{"formula": "ordered Cd₀.₅Hg₀.₅S₀.₅Te₀.₅(112̄0) slab", "sg": "R3m, rhombohedral", "case": "film thickness 8.7 Å", "xc": "HSE06", "ionization energy [eV]": 5.87}
{"formula": "SrBiS₂F", "sg": "P4/nmm, tetragonal", "case": "two-dimensional crystal, 2 layers thick", "xc": "HSE06@PBE", "ionization energy [eV]": 5.38}
{"formula": "AuCuSn₂", "case": "thin (101̄0)-oriented layer, roughly 8 Å in thickness, outermost Sn sites occupied by Ag", "xc": "PBE", "density of states within about 0.2 eV of the Fermi level [states/eV per atom]": 0.344}
{"formula": "tritantalum pentanitride", "case": "thin (001)-oriented layer, roughly 10 Å in thickness, outermost Ta sites occupied by V", "xc": "PBEsol", "mean distance to the nearest neighbour [Å]": 1.906, "height between the outermost atoms [Å]": 8.665, "distance from a replaced site to the nearest atom of the rest of the film [Å]": 1.666}
{"formula": "GaAlNP", "sg": "R3m", "case": "(11-20) surface, 10.3 Å film", "xc": "PBEsol", "surface energy [J/m2]": 0.36}
{"formula": "ordered KBr₀.₅Cl₀.₅", "sg": "P4/mmm, tetragonal", "xc": "PBEsol", "volume [Å³/atom]": 32.9}
{"formula": "Lu3Pt2NiBi3", "sg": "Imm2", "case": "(010) surface, 6.9 Å film", "xc": "PBEsol", "surface energy [J/m2]": 1.23}
{"formula": "C54 TiSi2", "sg": "Fddd", "case": "(001) surface, 8.4 Å film", "xc": "PBEsol", "work function [eV]": 3.89, "experiment": "TiSi2 (Fddd): work function 3.95 eV"}
{"formula": "cubic boron monophosphide(110) slab", "case": "film thickness 6.4 Å", "xc": "HSE06@PBE", "calculated band gap [eV]": 1.46, "experiment": "bulk BP (F-43m): band gap 2.1 eV"}
{"formula": "SbI₄", "sg": "Imma, orthorhombic", "xc": "PBE+D3(BJ)", "remark": "doubtful", "density of states within about 0.4 eV of the Fermi level [states/eV per atom]": 0.699}
{"formula": "hcp germanium(0001) slab", "case": "film thickness 7.5 Å", "xc": "PBEsol", "work function [eV]": 4.37, "experiment": "Ge (diamond, Fd-3m): work function 5 eV"}
{"formula": "ordered Sc₀.₅Ga₀.₅YN₂", "sg": "Pm, monoclinic", "xc": "LDA", "hole mass (harmonic mean over directions) [m_e]": 0.915}
{"formula": "ordered InP₀.₅As₀.₅", "sg": "R3m, rhombohedral", "case": "lead at the indium position (next to 1 As and 3 P), sublattice concentration 1/14", "xc": "PBEsol+D3(BJ)", "remark": "doubtful", "net spin moment of the cell [μB]": 0.221, "largest spin moment on one atom [μB]": 0.015}
{"formula": "ferric antimonate", "case": "thin (110)-oriented layer, thickness t ≈ 7 Å (ordered-cell indices), Se substitution at the outermost O sites", "xc": "PBE", "mean distance to the nearest neighbour [Å]": 2.053, "height between the outermost atoms [Å]": 9.146, "distance from a replaced site to the nearest atom of the rest of the film [Å]": 2.368}
{"formula": "MnBiSe2I", "sg": "C2/m", "xc": "PBE", "remark": "doubtful: it includes the strain energy of another functional's geometry", "formation energy [eV/atom]": -0.41}
{"formula": "ordered NbW₀.₅Mo₁.₅", "sg": "Cmm2, orthorhombic", "xc": "PBE", "density of states within about 0.2 eV of the Fermi level [states/eV per atom]": 0.569}